Formula & Symmetry & Case & Theory & Remark & net magnetization [μB/atom] & experiment \\
\hline
NiO & R$\bar{3}$m & - & BLYP & - & 0.00 & - \\
BaPbFeBiO$_6$ & F$\bar{4}$3m & spins alternating (001) planes & DFT-r2SCAN & - & 0.00 & - \\
BaSrRu$_2$O$_6$ & Imm2 & at 20 GPa & rev-vdW-DF2 & - & 0.24 & - \\
L11 NiCu & R$\bar{3}$m & -1% biaxial strain in the (0001) plane & WC & doubtful & 0.00 & - \\
TiReSe$_4$ & P$\bar{6}$m2 & at 1.5 GPa & DFT (LDA) & - & 0.00 & - \\
Cu$_2$Ta$_2$O$_7$ & C2 & - & LDA+U & - & 0.00 & - \\
Mn2Co4GeSb & R-3m & -2% biaxial strain in the (0001) plane & DFT-PBE & - & 1.36 & - \\
V3C2F & P-4m2 & - & DFT-r2SCAN & - & 0.52 & - \\
Hf$_4$CrN$_5$ & I4/m & - & DFT-r2SCAN & - & 0.30 & - \\
Gd$_2$O$_2$Se & P$\bar{3}$m1 & +1.5% uniaxial strain along [0001], other dimensions held & SCAN & - & 2.80 & - \\
CuNi2O3 & C2/m & - & DFT-PBE & - & 0.06 & - \\
WCrO$_6$ & P4/mmm & on the lattice of WMoO6 & DFT-PBEsol & - & 0.03 & - \\
FeNi & R$\bar{3}$m & - & vdW-DF-cx & - & 1.56 & FeNi (alloy, Fm-3m): saturation moment per atom 1.64 μB (magnetic induction) \\
ZnCr$_2$O$_4$ & Fd$\bar{3}$m & +2.4% biaxial strain in the (001) plane & optB86b-vdW+U & not the ground state & 0.86 & - \\
Fe2CoPd5 & P4/mmm & - & DFT-PBE & - & 1.22 & - \\
CrVO3 & R3c & +0.5% biaxial strain in the (0001) plane & DFT-PBEsol & - & 0.20 & - \\